vdW-DF2 run on willemite (zinc orthosilicate) finished: computed least direct gap = 2.51 eV; vs measured: band gap 5.4 eV (willemite)
r²SCANh run on ZnTmCsTe3 (Cmcm, No. 63) (remark: 4f levels left out) finished: computed least direct gap = 2.28 eV
r²SCAN+rVV10 run on Y-124 (Y-124) finished: volume = 13.2 Å³/atom; vs measured: volume 13.49 Å³/atom (295 K, diffraction)
RPBE run on KNb3O8 (Cmcm) (remark: the highest of several in any direction) finished: LO phonon at Γ = 950 cm⁻¹
DFT (PBEsol) run on demicheleite-(I) (bismuth thioiodide) finished: lattice constant a = 8.455 Å, lattice constant b = 4.126 Å, lattice constant c = 10.318 Å; vs measured: a = 8.513, b = 4.176, c = 10.262 Å (powder X-ray diffraction, on the paper's own axes)
HSE06 hybrid DFT run on cubic double perovskite barium zinc tungstate finished: computed least direct gap = 4.64 eV
revPBE run on tetragonal tungsten silicide finished: volume = 13.8 Å³/atom; vs measured: volume 13.48 Å³/atom (diffraction)
r²SCAN+U run on CoBaF4 (Cmc21, No. 36) finished: energy of formation = -3.29 eV/atom
HSE06+D3 run on EuK2GeSe5 (P21/c, No. 14) finished: computed least direct gap = 1.88 eV; vs measured: band gap 1.84 eV (monoclinic)
revPBE run on CuBaB2O5 (C2, No. 5) finished: energy of formation = -2.09 eV/atom
r2SCAN meta-GGA run on Heusler InMnNi2 finished: volume = 13.7 Å³/atom; vs measured: volume 14.01 Å³/atom (diffraction)
r2SCAN meta-GGA run on NaInTe2O6 (Pbca, No. 61) finished: cohesive energy = 3.96 eV per atom